Computed values

Calculations on CsFe2As2 in I4/mmm with r²SCAN yield a volume of 24.3 Å³/atom.
With r²SCAN, we obtain for YMg₂Au₈ in C2/m a volume of 18.2 Å³/atom.
With r2SCAN+rVV10, we obtain for C₁₄H₁₀BrNS in P-1 a volume of 10.7 Å³/atom.
With r²SCAN, we obtain for La₃Ru₂In₃ in C2/m a volume of 25.8 Å³/atom.
With r2SCAN+rVV10, we obtain for LiTl₂SrBr₅ in Cmc2₁ a volume of 31.5 Å³/atom.
With r²SCAN, we obtain for Ag4InSb in F-43m a volume of 20.5 Å³/atom.
In experiments on C6H8AgN3O2 (P21), the volume is 9.62 Å³/atom (296 K, diffraction). With r2SCAN+rVV10, we obtain for C₆H₈AgN₃O₂ in P2₁ a volume of 9.1 Å³/atom.
As measured, C10H7F3N2O2 (P21) has a volume of 11.67 Å³/atom (293 K, diffraction). With r2SCAN+rVV10, we obtain for C₁₀H₇F₃N₂O₂ in P2₁ a volume of 10.7 Å³/atom.
Calculations on Mn3SnBr8 in R-3m with r2SCAN+U+rVV10 yield a volume of 28.8 Å³/atom.
With r2SCAN+U, we obtain for K₂NiRhF₆ in I4/mmm a volume of 14.0 Å³/atom.
Calculations on FeNiPd in I4mm with r²SCAN yield a volume of 12.6 Å³/atom.
Calculations on Hg₂Pt₃SnS₆ in P-3m1 with r²SCAN yield a volume of 20.6 Å³/atom.
Calculations on Ta6Mo5Ni in Immm with r²SCAN yield a volume of 16.3 Å³/atom.
When LiGe (I41/a) is measured, the volume is 17.23 Å³/atom (293 K, diffraction). Calculations on LiGe in I4₁/a with r²SCAN yield a volume of 17.1 Å³/atom.
Experiment gives LiZnPO4 (R3) a volume of 11.61 Å³/atom (293 K, diffraction). Calculations on phenakite-type LiZnPO₄ with r²SCAN yield a volume of 11.6 Å³/atom.
Calculations on Ni₅Pt₆Zn in Immm with r²SCAN yield a volume of 13.3 Å³/atom.
Calculations on RaEuZr2O6 in P4/mmm with r²SCAN yield a volume of 14.7 Å³/atom.
With r²SCAN, we obtain for Ni₄Sn₃Sb in Pmm2 a volume of 17.0 Å³/atom.
With r²SCAN, we obtain for Mg5TiIn2 in Amm2 a volume of 21.2 Å³/atom.
With r2SCAN+rVV10, we obtain for Fr₅NaBr₆ in C2/m a volume of 45.1 Å³/atom.
With r2SCAN+rVV10, we obtain for Ag₃Br₂Cl₃ in Cm a volume of 25.8 Å³/atom.
Calculations on Y₃IrPd₂In₃ in P-62m with r²SCAN yield a volume of 21.7 Å³/atom.
Calculations on CaHf(PO₄)₂ in Pnma with r²SCAN yield a volume of 12.6 Å³/atom.
Calculations on Fr₂CaCl₄ in I4/mmm with r2SCAN+rVV10 yield a volume of 35.8 Å³/atom.
Calculations on Rb₃(B₁₂H₁₂)Cl in R-3m with r²SCAN yield a volume of 11.8 Å³/atom.
With r2SCAN+rVV10, we obtain for CsKGeSe₂S in C2/m a volume of 32.8 Å³/atom.
Calculations on La₂PtAuAl₆ in P4mm with r²SCAN yield a volume of 20.6 Å³/atom.
Calculations on NaAl(CN₂)₂ in Pbcn with r²SCAN yield a volume of 10.9 Å³/atom.
Calculations on KLi₂SbCl₆ in R-3 with r2SCAN+rVV10 yield a volume of 27.1 Å³/atom.
With r²SCAN, we obtain for Au₂Be in I4/mmm a volume of 14.3 Å³/atom.
With r²SCAN, we obtain for Ba₃DyPu₂O₉ in P-3m1 a volume of 16.6 Å³/atom.
With r2SCAN+rVV10, we obtain for BaNpSe₃ in Pnma a volume of 29.7 Å³/atom.